crystal, space group, system, method, result, measured
CdGa2SiN4, I-42m, -, DFT-HSE06, calculated band gap 2.83 eV, -
Cu3PSe4, Pmn21, -, DFT-r2SCAN, calculated band gap 0.34 eV, "optical gap = 1.4 eV (at room temperature, by diffuse reflectance, on a powder)"
Ge2 Li3 Mg1 Pt2, R3m, -, DFT-PBEsol, net spin moment 0.00 μB per atom, -
MAX-phase Nb2GaC, -, -, DFT-r2SCAN, ρph(300 K) along the best-conducting direction (r2SCAN) 18.79 μΩ·cm, -
ordered Rb0.5Li0.5CdBi, P-3m1, "temperature: 600, doping: 20", DFT-r2SCAN, calculated band gap with SOC (negative for band overlap) 0.04 eV, -
FeSeS, Pmn21, -, DFT-r2SCAN, mass per unit volume 6.18 g/cc; E_coh 3.77 eV/atom, -
Cu1 K1 Te2 Zn1, I-4m2, -, r²SCAN+rVV10, net spin moment 0.00 μB per atom, -
S1 Sb1 Se1 Tl1, F-43m, -, DFT-PBE, net spin moment 0.00 μB per atom, -
MgPtBi, F-43m, -, r²SCAN+rVV10, solar-weighted absorptance of a planar surface 45 %; mean absorption cross section per unit volume of a small sphere in water at wavelengths from 400 to 700 nm 15.7 μm² per μm³, -
ZrTi2Mo2, I4/mmm, -, DFT (LDA), calculated band gap 0.00 eV, -
BaGe2S5, Fd-3m, -, DFT-HSE06, calculated band gap 3.36 eV, -
Cl3 Rb1 Sn1, P2_1/m, -, r²SCAN+rVV10, net spin moment 0.00 μB per atom, -
Ir1 Li2 Sn1, F-43m, -, derived from r²SCAN and from Eliashberg theory (on PBEsol's linear response), thermodynamic critical field Hc at 0 K 0 mT, -
MgGa2S4, R-3m, -, "r²SCAN+rVV10 with independent particles and HSE06's gap, at 589 nm", optical birefringence at λ = 589 nm (provided ħω is below the direct bandgap) 0.094; real part of the refractive index at 589 nm (provided the direct gap exceeds the photon energy) 2.41, -
Mg1 O4 Tl1 V1, Pnma, -, DFT-HSE06, calculated smallest valence-to-conduction band separation at the same k-point 2.92 eV; calculated band gap with SOC 2.86 eV, -
Cl2 P1 Zr2, R-3m, -, DFT-r2SCAN, r2SCAN Drude plasma frequency averaged in the layer plane 2.14 eV, -
H2 Li1 Pd3, Pmm2, -, DFT-r2SCAN, E_form -0.24 eV/atom, -
P4 S1, Amm2, -, DFT-r2SCAN, cell volume per atom 24.9 Å³ per atom, -
Ga2 Pd3 Sr1, P6/mmm, -, DFT-PBEsol, mass per unit volume 8.38 g/cc; electronic density of states at the Fermi level N(EF) 0.18 per eV per atom, -
Br1 Cl2 Ge2 Li1, P-3m1, start: r²SCAN, GW (G0W0@r²SCAN), calculated band gap 1.42 eV, -
Ca1 Si2 Tc2, I4/mmm, -, DFT-PBEsol, cell volume per atom 16.9 Å³ per atom, -
Ba1 Bi1 I1 S2, P2_12_12_1, -, DFT-r2SCAN, cell volume per atom 33.7 Å³ per atom, -
As1 H1 Sr1 Zn1, P3m1, -, DFT-HSE06, calculated smallest valence-to-conduction band separation at the same k-point 2.03 eV; mass per unit volume 5.08 g/cc; formation energy ΔEcp relative to the most competing phases -71 meV per atom, -
B1 YSe, -, -, DFT-PBEsol, intrinsic coherence length ξ0 171 nm; product λ⟨ω²⟩ of EPC constant and mean square phonon frequency 133 meV²; Fermi-surface variation of the superconducting energy gap Δ 69 %; λL (clean limit) 40 nm; ωln 11.2 meV, -